Computed values

formula  space group  case  measured  functional  remark  result
AuTiTl2  P4/mmm  -  -  RPA@r²SCAN  -  heat of formation 0.0 eV atom⁻¹
Br2Cl2MgNa2  I4/mmm  -  -  DFT-HSE06  -  calculated density 2.708 g cm⁻³; mean nearest-neighbour distance 2.633 Å; unit cell dimension a 4.893 Å; c-axis lattice parameter 15.41 Å; average distance from the Na site to its 9 nearest neighbors 3.325 Å
Heusler Fe2MnSi  -  biaxially strained by +2% in the (001) plane, cell otherwise fixed  unstrained Fe2MnSi (Fm-3m): saturation moment per atom 0.4625 μB (2 K, spontaneous magnetization)  DFT-HSE06  -  net magnetic moment μ 1.9 μ_B/atom
Zn7PbSe7Te  P3m1  -  -  PET-OMAD-S (machine-learned potential)  -  mean atomic volume 25 Å³ per atom
Al4NP2Sb  Amm2  +1.5% [010]/[001] shear strain  -  LAK  -  DOS within ~0.2 eV of E_F 0.111 states/eV per atom
ordered BeS0.2Te0.8  Imm2  -  -  evGW@r²SCAN  -  theoretical band gap 2.8 eV
Cd2Mg3S4Se2Zn  P1  -  -  DFT-PBEsol  -  hole conductivity effective mass (directional harmonic mean) 0.523 mₑ
Co4Ga2IrNi  R-3m  -  -  OFR2  doubtful: it includes the strain energy of another functional's geometry  heat of formation -0.1 eV atom⁻¹
BiLuMg2O6  R3  -  -  DFT-r2SCAN  -  CBM effective mass 0.47 mₑ
Fe5Pt4Co  P4/mmm  -  -  EAM (force field)  -  c44 92.36 GPa; VRH Poisson's ratio 0.382; longitudinal wave velocity of the polycrystalline aggregate 4.172 km s⁻¹; transverse elastic wave velocity in the polycrystal 1.822 km s⁻¹; Debye temperature from elastic constants 264.0 K
alpha-Zn3P2  P42/nmc  -1% biaxial strain in the (001) plane  unstrained Zn3P2 (P42/nmc): volume 18.59 Å³/atom (diffraction)  DFT-HSE06  -  mean atomic volume 18 Å³ per atom
MgHg2ZnTe4  I-4  -  -  DFT-r2SCAN  -  hole conductivity effective mass (directional harmonic mean) 0.196 mₑ
C38H22  P2_1/c  -  volume 10.64 Å³/atom (173 K, diffraction)  r²SCAN+D4  -  mean atomic volume 10 Å³ per atom
GeIr2Mo2Si3  P4mm  -  -  DFT-r2SCAN  -  mean atomic volume 14 Å³ per atom
HfNb2Cr2N5  Imm2  -  -  MACE-MPA-0 (machine-learned potential)  -  mean atomic volume 10 Å³ per atom
PtRh2Sc3  P4/mmm  (001) in-plane biaxial strain of -3%  -  DFT (LDA)  -  mean atomic volume 16 Å³ per atom
Ag2CaSn2  I4/mmm  -  -  PET-OMat-S (machine-learned potential)  -  heat of formation -0.3 eV atom⁻¹
BaSbAs2  C2/m  -  -  WC  -  theoretical band gap 0.0 eV
Ba2CdCu2Mg4Zn  P4mm  -  -  HSEsol  -  mean atomic volume 25 Å³ per atom
Ga2InSe2Te  -  2D sheet, uniaxially strained in-plane by +1%, normal to a shortest lattice vector  -  HSE06@PBE  doubtful  VBM depth below vacuum 5.6 eV
Na3CaYTe4  P-43m  -  -  DFT-PBEsol  -  c44 5.67 GPa; VRH Poisson's ratio 0.399; longitudinal wave velocity of the polycrystalline aggregate 3.200 km s⁻¹; transverse elastic wave velocity in the polycrystal 1.311 km s⁻¹; Debye temperature from elastic constants 132.1 K
dinitrogen oxide (N2O)  Pnma  +3.38% [001]/[100] shear strain  -  HSE06+D3  doubtful: the differences between the cells may be largely numerical noise or rounding  CBM effective mass 1.58 mₑ
CoFe2Ni9  P4/mmm  -  -  DFT-PBEsol  -  mean atomic volume 11 Å³ per atom
BaSr3Hf4O12  Amm2  -  -  optB86b-vdW  doubtful  hole conductivity effective mass (directional harmonic mean) 1.955 mₑ